Computed values

Compound, Space group, Case, Method, Remark, Highest-frequency Γ mode without LO–TO splitting [cm-1], lab value
trigonal W₂SSeTe₂, P3m1, (0001) in-plane biaxial strain of +3%, SevenNet-0+D3(BJ) (machine-learned potential), without LO-TO splitting, 312, -
orthorhombic Nb₅TaAs₂P₄, Imm2, -, SevenNet-0 (machine-learned potential), without LO-TO splitting, 330, -
Al4As3P, P-43m, -, GFN1-xTB (tight binding), without LO-TO splitting, 386, -
cubic Ga₄ZnCdO₈, F4̄3m, lattice parameters set to CdZnAl₄O₈ values, PBEsol, without LO-TO splitting, 832, -
tetragonal HfGeO₄ (hafnium germanate), P4̄m2, -, MACE-MPA-0 (machine-learned potential), without LO-TO splitting, 708, -
P, -, "sheet, -0.8% biaxial strain in its plane", revPBE, without LO-TO splitting, 461, -
La4N2Te3, Pnnm, -, PBE, without LO-TO splitting, 474, -
cubic MgLi₃, Fm3̄m, -, PBE+D3, doubtful; without LO-TO splitting, 349, -
hexagonal AlWNb, P6̄m2, -, MACE-MPA-0 (machine-learned potential), without LO-TO splitting, 242, -
orthorhombic ordered CdS₀.₇₅Se₀.₂₅, Pmm2, (001) in-plane biaxial strain of -0.8%, PBE, without LO-TO splitting, 274, -
tetragonal ordered AlP₀.₅Sb₀.₅, P4̄m2, "ε = +2.4% along [100], all other strain components zero", PET-OMat-S (machine-learned potential), without LO-TO splitting, 363, -
BN (boron nitride), -, "sheet, in-plane εxx = εyy = +3%", non-SCC DFTB+LJ (tight binding), without LO-TO splitting, 1146, -
NiCl2, -, "sheet, -1.2% biaxial strain in its plane", PBE, without LO-TO splitting, 275, -
tetragonal ordered Hf₀.₅Zr₀.₅O₂, P4̄m2, -, PBE, without LO-TO splitting, 637, -
trigonal tellurium, P3₁21, at 2 gigapascals, LDA, without LO-TO splitting, 126, "Te (trigonal, P3121) at ambient pressure: highest zone-centre phonon 140 cm⁻¹ (300 K, Raman scattering)"
TaSe₂ (tantalum diselenide), -, "sheet, uniaxial strain of +1.5% parallel to the shortest primitive vector", LDA, without LO-TO splitting, 258, -
trigonal AlScP₂, P3m1, -, LDA, without LO-TO splitting, 394, -
cubic AlOs₂Mo, Fm3̄m, -, LDA, without LO-TO splitting, 321, -
tetragonal WS₃ (tungsten trisulphide), P4/nmm, -, PET-OMAD-S (machine-learned potential), without LO-TO splitting, 539, -
CdZnSe2, R3m, +4.5% biaxial strain in the (0001) plane, SevenNet-l3i5 (machine-learned potential), without LO-TO splitting, 193, -
monoclinic AlInSc₂N₄, Cm, at 2.5 gigapascals, PBE, without LO-TO splitting, 640, -
rock-salt CsCl, Fm-3m, -, MACE-MPA-0 (machine-learned potential), without LO-TO splitting, 101, "CsCl (Pm-3m): highest zone-centre phonon 101 cm⁻¹ (film, far-infrared transmission)"
CdI2-type tin(IV) selenide, -, uniaxial strain ∥ [11̄00]: -0.75%, LDA, without LO-TO splitting, 247, -
cubic RbCdF3, Pm-3m, +1.5% shear strain between [001] and [110], PBEsol, without LO-TO splitting, 420, -
B1 zinc(II) oxide, -, (111) in-plane biaxial strain of +1%, PBE, without LO-TO splitting, 199, "ZnO (P63mc): highest zone-centre phonon 552 cm⁻¹ (the silent B1 mode, at 10 K, by inelastic neutron scattering, on a single crystal)"
orthorhombic TaGa, Cmmm, -, MACE-MPA-0 (machine-learned potential), without LO-TO splitting, 196, -
K2Ca2AsSb, P4mm, -, PET-OMAD-S (machine-learned potential), without LO-TO splitting, 214, -
hexagonal Nb₂TaCr₃C₆, P6̄, -, PET-OMat-S (machine-learned potential), without LO-TO splitting, 757, -
tetragonal TaAlPb₂O₆, P4/mmm, -, SevenNet-l3i5 (machine-learned potential), without LO-TO splitting, 703, -
hexagonal BiTeCl (bismuth telluride chloride), P6₃mc, "ε = +1.5% along [0001], all other strain components zero", rVV10, without LO-TO splitting, 184, -
NaLiTe, P4/nmm, -, LDA, without LO-TO splitting, 385, -
cubic antiperovskite SnSr₃O, -, uniaxial strain ∥ [110]: -3%, PET-MAD-S 1.6 (machine-learned potential), without LO-TO splitting, 279, -